Simulation summary

PBEsol run on Si2Ge (P63/mmc, #194) finished: atomic volume = 15.9 Å^3/atom
PBEsol run on SrHfO3 (R3m, #160) finished: atomic volume = 13.8 Å^3/atom
GFN1-xTB (tight binding) run on α-Sn (Fd-3m, #227), under an applied pressure of 1.5 GPa finished: atomic volume = 33.6 Å^3/atom [experimental value: Sn (Fd-3m) at ambient pressure: volume = 34.19 Å³/atom (diffraction)]
PBE run on Ni2Cu5 (C2/m, #12), biaxial ε∥ = -2%, (001) plane finished: atomic volume = 11.4 Å^3/atom
PBE run on BaNi9As5 (P63/mmc, #194) finished: atomic volume = 14.9 Å^3/atom
PET-OMat-S (machine-learned potential) run on HfWN2 (P-6, #174), biaxial ε∥ = -2.25%, (0001) plane finished: atomic volume = 11.3 Å^3/atom
MACE-MPA-0 (machine-learned potential) run on TaMnB2 (Amm2, #38), biaxial ε∥ = +0.75%, (010) plane (remark: doubtful: it relaxed to a cell whose proportions differ from the given one's by over 8%) finished: atomic volume = 9.8 Å^3/atom
PET-OMat-S (machine-learned potential) run on PbMg2SSe2 (P-3m1, #164) finished: atomic volume = 22.7 Å^3/atom
PET-OMat-S (machine-learned potential) run on CdHgS2 (P-4m2, #115) finished: atomic volume = 26.6 Å^3/atom
PBE run on alpha′-Ag3In (Pm-3m), at 20 GPa finished: atomic volume = 16.2 Å^3/atom [experimental value: Ag3In (Pm-3m) at ambient pressure: volume = 17.79 Å³/atom (diffraction)]
RPBE run on Ba2Sn (Pnma, #62), under uniaxial strain of +4.5% in the [001] direction finished: atomic volume = 47.0 Å^3/atom
SevenNet-0 (machine-learned potential) run on Ba3GeO5 (I4/mcm, #140) finished: atomic volume = 18.1 Å^3/atom
r²SCAN run on TiSiO4 (Cc, #9) finished: atomic volume = 20.5 Å^3/atom
MACE-MPA-0+D3(BJ) (machine-learned potential) run on Hf3N4 (I-43d, #220) finished: atomic volume = 14.7 Å^3/atom
PBE run on Pd4GeSi (Pmmn), at 6 GPa finished: atomic volume = 14.4 Å^3/atom
PBEsol run on Cs4SeS4 (P-43m, #215) finished: atomic volume = 36.8 Å^3/atom
GFN1-xTB (tight binding) run on Ga7AlP8 (P-4m2, #115) finished: atomic volume = 22.4 Å^3/atom
PBEsol run on Mg3ZnGe2O8 (R-3m, #166) finished: atomic volume = 10.2 Å^3/atom
r²SCAN run on MoNiGe4 (R-3m) finished: atomic volume = 16.4 Å^3/atom
EAM (force field) run on PdAu7 (Fm-3m, #225) finished: atomic volume = 16.7 Å^3/atom
MEAM (force field) run on Fe9Co7 (Pm-3m, #221), under uniaxial strain of -0.8% in the [110] direction finished: atomic volume = 11.6 Å^3/atom
PBE+D3(BJ) run on BaPbSn2O6 (Pmm2, #25), under an applied pressure of 8 GPa finished: atomic volume = 13.7 Å^3/atom
rigid-ion Morse (force field) run on ZrTiO4 (P-4m2), at 2 GPa finished: atomic volume = 11.1 Å^3/atom
r²SCAN run on ZnCdGaAl3O8 (R3m, #160), biaxial ε∥ = -1.5%, (0001) plane finished: atomic volume = 10.0 Å^3/atom
LDA run on Fe4Co3Ni (Cmmm, #65), biaxial ε∥ = -1.5%, (001) plane finished: atomic volume = 10.4 Å^3/atom
r2SCAN+rVV10 run on AlGaAsP (Pmm2, #25) finished: atomic volume = 21.4 Å^3/atom
r²SCAN run on AgCuIn (I4mm), -0.5% uniaxial strain along [001] finished: atomic volume = 16.8 Å^3/atom
MACE-MPA-0 (machine-learned potential) run on HfNb3O8 (Pmmm, #47) finished: atomic volume = 12.4 Å^3/atom
PBE+D3(BJ) run on NiAs-type AlAs (P63/mmc) finished: atomic volume = 17.9 Å^3/atom [experimental value: AlAs (F-43m): volume = 22.67 Å³/atom (diffraction)]
PW91 run on In2NSb (P-4m2, #115) finished: atomic volume = 24.6 Å^3/atom
PBEsol run on Hg2SSe (P3m1, #156), under uniaxial strain of +1% in the [0001] direction finished: atomic volume = 27.3 Å^3/atom
rev-vdW-DF2 run on SnGeSeTe (Pmn21), +1% uniaxial strain along [001] finished: atomic volume = 27.9 Å^3/atom